Computed values

crystal, symmetry, theory, result, observed
antifluorite dimagnesium plumbide, -, HSE06+D3, elastic stiffness coefficient c33 87.7 GPa; elastic stiffness coefficient c44 39.7 GPa; elastic stiffness coefficient c66 39.7 GPa, C44 = 30.9 GPa
filled skutterudite CeRu4Sb12, -, r2SCAN0, enthalpy of formation -0.6 eV per atom, -
NiSO4·H2O, C2/c, HSE06, unit-cell edge length a 6.744 Å; b 7.754 Å; length of lattice vector c 7.454 Å; lattice parameter β 116.16 deg, "a = 6.829, b = 7.605, c = 7.463 Å (monoclinic kieserite type (alpha), single crystal, 293 K, C2/c setting, single-crystal XRD, on the paper's own axes)"
rock-salt NaF, Fm-3m, vdW-DF2, enthalpy of formation -3.0 eV per atom, formation enthalpy = -137.1 kcal/mol (villiaumite)